formula  space group  system  measured  functional  remark  average volume per atom [Å³/atom]
C3N3Nb2Zr4  P-3m1, no. 164  +2.4% uniaxial deformation along [11-20]  -  PET-OMat-S (machine-learned potential)  -  12.2
Al2LaO6Sc  P4/mmm, no. 123  at a pressure of 5 GPa  -  PET-OMat-S (machine-learned potential)  -  10.1
InN2Sc  R-3m, no. 166  -  -  PET-OMat-S (machine-learned potential)  -  12.3
Bi2LiPZn4  P4/mmm, no. 123  at a pressure of 3 GPa  -  PET-MAD-S 1.6 (machine-learned potential)  -  25.1
RuFe3Pb4  R3  -  -  PET-OMat-S (machine-learned potential)  doubtful: it relaxed to a cell whose proportions differ from the given one's by over 8%  20.2
hexagonal CW  P-6m2, no. 187  biaxially strained by -1.5% in the (0001) plane  unstrained CW (P-6m2): volume = 10.32 Å³/atom (diffraction)  DFT (r2SCAN)  -  10.1
CV3Zr3  Fd-3m, no. 227  -  -  DFT (PBE)  -  16.3
SiSn  P-6m2, no. 187  -  -  DFT (LDA)  -  26.6
layered LiO2Ti  R-3m, no. 166  -  -  SevenNet-0 (machine-learned potential)  -  9.2
C3GeSi3Sn  R3m, no. 160  -  -  PET-OMAD-S (machine-learned potential)  -  13.9
CdGa2MgO8Sc2  Pm, no. 6  -  -  MACE-MPA-0 (machine-learned potential)  -  12.2
Cu  Fd-3m, no. 227  -  Cu (Fm-3m): volume = 11.50 Å³/atom (diffraction)  MACE-MPA-0 (machine-learned potential)  -  12.7
S3W  P4/nmm, no. 129  -  -  GFN1-xTB (tight binding)  doubtful: it relaxed to a cell whose proportions differ from the given one's by over 8%  26.9
Hf2O6PbSr  Amm2, no. 38  -1.6% uniaxial deformation along [010]  -  PET-OMat-S+D3(BJ) (machine-learned potential)  -  13.8
PtNiSi2  Pmn21  at 9 GPa  -  PET-OMat-S (machine-learned potential)  -  13.2
Ga4InP5  R3m, no. 160  at a pressure of 1.5 GPa  -  CHGNet 0.3.0 (machine-learned potential)  -  21.3